YBiZrO4Cl2 (I4mm, No. 107) / r2SCAN+rVV10 / atomic volume: 15.3 Å³ per atom
Ta2O3F3 (R-3m) / r2SCAN meta-GGA / atomic volume: 15.6 Å³ per atom
calcium cadmium tantalum nitride (CaCdTaN3) (Cc, No. 9) / r2SCANh / atomic volume: 15.9 Å³ per atom
α'-Sr2SiO4 (Pnma) / r2SCAN meta-GGA / atomic volume: 13.9 Å³ per atom
titanium beryllium carbide (Ti2Be2C3) (P63/mmc, No. 194) / r2SCAN meta-GGA / atomic volume: 8.9 Å³ per atom
Bi2Po5 (R-3m, No. 166) / r2SCAN+D4 / atomic volume: 36.2 Å³ per atom
LiBa3Nb2O5(BO3)2F (Amm2, No. 38) / DFT (PBEsol) / atomic volume: 13.4 Å³ per atom
wurtzite aluminium antimonide / r2SCAN meta-GGA / atomic volume: 29.4 Å³ per atom; vs experimental value: AlSb (F-43m): volume = 28.86 Å³/atom (diffraction)
ScTiO2(BO3) (Cc, No. 9) / HSE06 hybrid DFT / atomic volume: 10.1 Å³ per atom
ordered NaSn0.5Ge0.5I1.5Br1.5 (P21/m, No. 11) / r2SCAN+rVV10 / atomic volume: 33.2 Å³ per atom
Th2Zn17 (R-3m) / r2SCAN meta-GGA / atomic volume: 15.9 Å³ per atom; vs experimental value: volume = 16.35 Å³/atom (diffraction)
PbSnC4N2H16I4Br2 (P1, No. 1) / optB86b-vdW / atomic volume: 16.8 Å³ per atom